DFT results

BrGaI2 (C2/m, monoclinic), P = 3 GPa by rVV10 => mean atomic volume 33.6 Å³/atom
ordered AlP0.5Sb0.5 (P3m1, trigonal) by DFT (PBEsol) => mean atomic volume 24.5 Å³/atom
Ga2AlSb3 (F222) by HSE06 hybrid DFT => mean atomic volume 23.2 Å³/atom
Au5Ag (P-6m2) by r2SCAN meta-GGA => mean atomic volume 17.5 Å³/atom
indium mononitride (F-43m, cubic), biaxial ε∥ = -0.8%, (001) plane by GFN1-xTB (tight binding) => mean atomic volume 17.3 Å³/atom [lab value: unstrained InN (P63mc): volume 15.39 Å³/atom (diffraction)]
AuAlSSe (I212121) by SG4 => mean atomic volume 21.8 Å³/atom
Au3Cu (P4/mmm) by SevenNet-l3i5 (machine-learned potential) => mean atomic volume 16.6 Å³/atom [lab value: Au3Cu (Pm-3m): volume 17.07 Å³/atom (diffraction)]
LiNSSr2 (P4/mmm, tetragonal) by PET-OMat-S (machine-learned potential) => mean atomic volume 21.0 Å³/atom
orthorhombic platinum monosilicide by r2SCAN meta-GGA => mean atomic volume 15.1 Å³/atom [lab value: volume 14.79 Å³/atom (diffraction)]
Cl4K2Te (I4/mmm, tetragonal) by DFT-LDA => mean atomic volume 27.9 Å³/atom
Na7O6Ta (R3, rhombohedral) by DFT (PBEsol) => mean atomic volume 13.0 Å³/atom
Hf2WAu (P4/mmm) by r2SCAN meta-GGA => mean atomic volume 18.8 Å³/atom
Al2As3In5P4 (R3m, rhombohedral), biaxial ε∥ = +0.8%, (0001) plane by r2SCAN+D4 => mean atomic volume 25.3 Å³/atom
GeLa4Ru4Si3 (I4mm, tetragonal), P = 1.5 GPa by PET-MAD-S 1.6 (machine-learned potential) => mean atomic volume 21.1 Å³/atom
AgGaSSe (I212121) by DFT (PBEsol) => mean atomic volume 22.5 Å³/atom
CdIn2Sr3 (P4/mmm, tetragonal) by r2SCAN+D4 => mean atomic volume 33.0 Å³/atom
B2FeMn (Amm2, orthorhombic), biaxial ε∥ = +3%, (001) plane by DFT (PBEsol) => mean atomic volume 8.2 Å³/atom
Hf2Pb (I4/mcm) by DFT (PBEsol) => mean atomic volume 22.5 Å³/atom
CaF6NaRb2 (Fm-3m, cubic), P = 6 GPa by DFT (PBEsol) => mean atomic volume 15.3 Å³/atom
In4S3SeTe2 (R3m, rhombohedral) by r2SCAN+rVV10 => mean atomic volume 25.6 Å³/atom
SiTiZn2 (P4/mmm, tetragonal) by optB88-vdW => mean atomic volume 14.4 Å³/atom
Mo3N4Ti (P-3m1, trigonal) by HSE12s => mean atomic volume 9.6 Å³/atom
GeSi4Sn (P3m1, trigonal), -1.6% strain applied along the [0001] axis by PET-MAD-S 1.6 (machine-learned potential) => mean atomic volume 22.6 Å³/atom
SnTi3 (Pm-3m, cubic) by BEEF-vdW => mean atomic volume 18.1 Å³/atom
Cu2Al (P4/nmm) by PET-OMat-S (machine-learned potential) => mean atomic volume 13.6 Å³/atom
SiC (P42/mnm) by non-SCC DFTB (tight binding) => mean atomic volume 11.2 Å³/atom [lab value: SiC (27-layer polytype, R3m): volume 10.34 Å³/atom (diffraction)]
CaLa2SiO6 (R-3) by DFT (PBEsol) => mean atomic volume 12.2 Å³/atom
CdF6RbSc (P312, trigonal) by r2SCAN meta-GGA => mean atomic volume 18.7 Å³/atom
fluorite thorium(IV) oxide, P = 3 GPa by SCAN => mean atomic volume 14.4 Å³/atom [lab value: ThO2 (Fm-3m) at ambient pressure: volume 14.63 Å³/atom (diffraction)]
SSeTe2Zn4 (P3m1, trigonal) by DFT-LDA => mean atomic volume 23.3 Å³/atom
indium monoantimonide, -1.2% strain applied along the [001] axis by WC => mean atomic volume 34.5 Å³/atom [lab value: unstrained InSb (F-43m): volume 33.98 Å³/atom (diffraction)]
PdSnZr (P6_3mc, hexagonal) by PET-OMAD-S (machine-learned potential) => mean atomic volume 19.6 Å³/atom [lab value: PdSnZr (F-43m): volume 21.05 Å³/atom (diffraction)]